LAK predicts that rock-salt AgBr (space group Fm-3m) has a B_0 of 42 GPa. In the lab, it shows a bulk modulus of 40.6 GPa (rock salt, single crystal, from stiffness constants).
vdW-DF-cx gives TiP-type MoC a B_0 of 352 GPa.
PBE+D3 predicts that calcite CaCO₃ (space group R3̄c) has a B_0 of 79 GPa. Experimentally, it has a bulk modulus of 73.3 GPa (calcite, 298 K).
RPBE gives C15 ZrFe2 (space group Fd-3m) a B_0 of 134 GPa. Experimentally, ZrFe2 (Fd-3m) has a bulk modulus of 148.2 GPa (C15, 0.9% porosity, ultrasonic velocities).
PET-MAD, Reuss's bound at 300 K, on a structure that the potential relaxed and DFT didn't gives scheelite-type BaWO₄ a B_0 of 58 GPa. In experiments on it, the bulk modulus is 57 GPa (scheelite, powder x-ray diffraction under pressure).
B3LYP predicts that cubic ZrB₁₂ (space group Fm3̄m) has a B_0 of 236 GPa. In experiments on it, the bulk modulus is 234 GPa (from elastic constants measured at low temperature).
r2SCAN predicts that tetragonal Li₂B₄O₇ (space group I4₁cd) has a B_0 of 43 GPa.
HSE06 predicts that fcc Ca (space group Fm3̄m) has a B_0 of 17 GPa. As measured, it has a bulk modulus of 17.2 GPa.
optB86b-vdW gives Au (space group Fm-3m) a B_0 of 157 GPa. Measurements on it find a bulk modulus of 169 GPa (polycrystal, hard-drawn).
r2SCANh predicts that B1 NaCl has a B_0 of 27 GPa. In experiments on it, the bulk modulus is 23.8 GPa (302 K, ultrasonic).
SCAN gives hP12-WB2 (space group P63/mmc) a B_0 of 341 GPa. In the lab, it shows a bulk modulus of 349 GPa (powder, ultrasonic).
revPBE+D3 predicts that rock-salt KF has a B_0 of 28 GPa. Experimentally, it has a bulk modulus of 30.5 GPa.